Simulation summary

- MoAl$_{3}$ (P6$_{3}$/mmc), on the lattice of TiAl3: DFT (PBEsol) density of states within about 0.2 eV of the Fermi energy 0.786 states/eV per atom
- HfMnAuRh (F-43m): DFT (PBEsol) (remark: without LO-TO splitting) maximum zone-center phonon frequency (no LO-TO splitting) 179 cm^-1
- TaZrMo$_{2}$P$_{4}$ (Pmm2), on the lattice of TaNbMo2P4: r2SCAN+SOC density of states within about 0.2 eV of the Fermi energy 0.321 states/eV per atom
- titania (P2$_{1}$/c), on the lattice of HfO2: HSE06 hybrid DFT (remark: doubtful: a control may not isolate what it is meant to, or may not be quite as described) calculated electronic band gap 4.12 eV [measured: unstrained TiO2 (phase not stated): band gap 3.1 eV (approximate)]
- Cs$_{2}$Sn$_{2}$PSb (P3m1): r2SCAN meta-GGA average electron effective mass 0.38 m₀
- KRhS$_{2}$ (P-3m1): AM05 volume per atom 19.9 Å^3/atom
- TiNbAl$_{2}$ (Fm-3m): DFT (PBEsol) formation energy -0.15 eV atom⁻¹
- Nb$_{3}$Ru$_{4}$Ag (I4/mmm): r2SCAN meta-GGA volume per atom 15.6 Å^3/atom
- cubic spinel zinc gallate, -1.5% uniaxial strain along [111]: r2SCAN meta-GGA (remark: without LO-TO splitting) maximum zone-center phonon frequency (no LO-TO splitting) 716 cm^-1 [measured: unstrained ZnGa2O4 (Fd-3m): highest zone-centre phonon 706 cm⁻¹ (powder, Raman)]
- Ni$_{2}$PdO$_{4}$ (Cmmm): r2SCAN+rVV10 (remark: not the ground state) magnetic moment per atom 0.57 Bohr magnetons per atom
- In$_{3}$P$_{2}$As (P6$_{3}$mc): PET-MAD-S 1.6+D3(BJ) (machine-learned potential) formation energy -0.35 eV atom⁻¹
- BeAg2SiS4 (I-42m): PBEsol+D3 average electron effective mass 0.24 m₀
- Ni$_{2}$CuIn (Fm-3m): DFT (PBEsol) frequency of the lowest Γ-point optical mode (negative values denote imaginary frequencies) 166.7 cm^-1
- Ba$_{3}$SiO (Imma): DFT-LDA (remark: doubtful: it includes the strain energy of another functional's geometry) formation energy -1.35 eV atom⁻¹
- Cu$_{2}$ZrP$_{2}$ (P-3m1), +1.5% uniaxial strain along [0001]: DFT (PBEsol) (remark: without LO-TO splitting) maximum zone-center phonon frequency (no LO-TO splitting) 348 cm^-1
- BaCaW2S8 (I-4): r2SCAN+D3(BJ) volume per atom 26.0 Å^3/atom